Computed values

[PET-OMat-S (machine-learned potential)] Sr2Zn2In2CdGa3 (C2): bulk modulus K = 40 GPa
[LDA (VWN)] Ba2PbSrO4 (Cmmm): calculated electronic band gap = 2.4 eV
[GAM] VNb2CN2 (I4/mmm): formation energy from the elements = -0.2 eV/atom
[r2SCAN+rVV10] SnSi3 (Imm2): average volume per atom = 23 Å3/atom
[hybrid DFT (HSE06)] Hf3NbC2N2 (P-6m2): elastic stiffness constant C33 = 622.8 GPa, elastic stiffness constant C44 = 120.5 GPa, ν (Hill average) = 0.244, longitudinal wave velocity of the polycrystalline aggregate = 6.370 km/s, S-wave velocity of the polycrystalline material = 3.705 km/s, Debye characteristic temperature from elastic data = 538.5 K
[WC] VPd3 (Pm-3m): density of states within about 0.4 eV of the Fermi energy = 1.046 states/eV per atom, spin polarization P close to the Fermi level = 75.09 %, maximum local spin moment = 1.333 μB
[DFT (r2SCAN)] Pb5S2Se3 (R-3m): unit cell dimension a = 4.310 Å, unit-cell parameter c = 52.78 Å, theoretical density = 7.842 g/cm3, avg. NN distance rNN = 3.040 Å
[MACE-MPA-0 (machine-learned potential)] Ti4GaO2S (P-6m2) (remark: doubtful: it relaxed to a cell whose proportions differ from the given one's by over 8%): elastic stiffness constant C44 = 92.42 GPa, ν (Hill average) = 0.310, longitudinal wave velocity of the polycrystalline aggregate = 6.703 km/s, S-wave velocity of the polycrystalline material = 3.518 km/s, Debye characteristic temperature from elastic data = 502.6 K
[DFT (r2SCAN)] GeSi5 (Imm2) (remark: without LO-TO splitting): highest phonon wavenumber at q = 0 (without LO–TO splitting) = 509 1/cm
[PET-MAD-S 1.6 (machine-learned potential)] KAuCl2 (P63/mmc) (remark: without LO-TO splitting): highest phonon wavenumber at q = 0 (without LO–TO splitting) = 355 1/cm
[WC] MnRhPtAl (F-43m): average volume per atom = 14 Å3/atom
[hybrid DFT (HSE06)] Rb2LiAlF6 (P-3m1), -2% biaxial strain in the (11-20) plane: lowest optical-branch frequency at the BZ center (negative for an imaginary mode) = 44.29 1/cm
[optB86b-vdW] RhNiAl2 (Pmma): formation energy from the elements = -0.8 eV/atom
[DFT-PBEsol] YAg4Ga (F-43m): calculated electronic band gap = 0.0 eV
[r2SCAN+SOC] BaSi2 (barium disilicide) (P63/mmc): average volume per atom = 25 Å3/atom; vs experimental value: BaSi2 (P-3m1): volume = 25.20 Å³/atom (diffraction)
[PET-MAD-S 1.6+D3(BJ) (machine-learned potential)] Zn2CdAl3Bi3Te3 (Cm): modulus of rigidity (Hill average) = 21.20 GPa, Young's modulus (Voigt–Reuss–Hill average) = 54.87 GPa, Γ-point frequency of the computational cell's topmost phonon branch = 305.1 1/cm, energy relative to the composition-weighted average of CdAlBiTe and ZnAlBiTe in their R3m forms = -0.979 meV atom⁻¹, ν (Hill average) = 0.294, longitudinal wave velocity of the polycrystalline aggregate = 3.495 km/s
[HISS+SOC] RbHgScF6 (P312): effective mass of electrons = 0.86 mₑ
[r2SCAN+SOC] HfMo5Ge2 (P-4m2): formation energy from the elements = -0.2 eV/atom
[vdW-DF-cx] Ti2PdN (P63/mmc): density of states within about 0.2 eV of the Fermi energy = 0.810 states/eV per atom
[DFT-PBEsol] Ta3W2 (I4/mmm): density of states within about 0.2 eV of the Fermi energy = 0.853 states/eV per atom, Drude plasma energy ħω_p averaged over directions = 7.357 eV, Drude plasma frequency for light polarized in the basal plane = 7.779 eV, ωp ∥ c = 6.431 eV, direction-averaged ρλ = 6.225 10⁻¹⁶ Ω m², bulk resistivity × MFP, basal plane = 5.497 10⁻¹⁶ Ω m²
[hybrid DFT (HSE06)] Nb5Ga (P2/m): density of states within about 0.2 eV of the Fermi energy = 0.725 states/eV per atom, modulus of rigidity (Hill average) = 56.25 GPa, Young's modulus (Voigt–Reuss–Hill average) = 152.6 GPa, ν (Hill average) = 0.356, longitudinal wave velocity of the polycrystalline aggregate = 5.434 km/s, S-wave velocity of the polycrystalline material = 2.567 km/s
[PET-OMat-S (machine-learned potential)] In2GaNSb2 (P3m1): modulus of rigidity (Hill average) = 16.76 GPa, Young's modulus (Voigt–Reuss–Hill average) = 44.79 GPa, elastic stiffness constant C11 = 63.91 GPa, elastic stiffness constant C12 = 35.17 GPa, elastic stiffness constant C13 = 30.47 GPa, elastic stiffness constant C33 = 94.86 GPa
[mTASK] Zr2As (I4/mmm), +2% uniaxial strain parallel to [001]: density of states within about 0.2 eV of the Fermi energy = 0.490 states/eV per atom
[WC] Mg2SeTe (R-3m): calculated electronic band gap = 0.5 eV
[hybrid DFT (HSE06)] YScInN3 (Imm2): formation energy from the elements = -1.2 eV/atom
[r2SCAN+D3(BJ)] Rb2CaZnF6 (Fm-3m), on the lattice of Rb2CaCdF6 (remark: without LO-TO splitting): highest phonon wavenumber at q = 0 (without LO–TO splitting) = 422 1/cm
[DFT-PBEsol] Ni3Si (trinickel silicide) (Pm-3m), +2% uniaxial strain parallel to [110] (remark: without LO-TO splitting): highest phonon wavenumber at q = 0 (without LO–TO splitting) = 335 1/cm
[DFT-PBEsol] MgCuZn2Se4 (I-42m): elastic stiffness constant C44 = 23.01 GPa, ν (Hill average) = 0.392, longitudinal wave velocity of the polycrystalline aggregate = 4.060 km/s, S-wave velocity of the polycrystalline material = 1.710 km/s, Debye characteristic temperature from elastic data = 203.6 K
[DFT-PBEsol] In3TiRh4 (P4/mmm): lowest optical-branch frequency at the BZ center (negative for an imaginary mode) = 104.1 1/cm
[DFT (r2SCAN)] ScAl3N4 (Amm2), -0.8% uniaxial strain along [010]: strain energy = 0.561 meV atom⁻¹, applied uniaxial stress (σ > 0 for tension) = -1.878 GPa
[evGW0@r2SCAN] GaAlSeS (P3m1), (0001) in-plane biaxial strain of -2%: calculated smallest direct gap = 3.748 eV
[DFT-PBEsol] cadmium silicon phosphide chalcopyrite: calculated smallest direct gap = 1.240 eV; vs experimental value: smallest direct gap = 2.65 eV (298 K)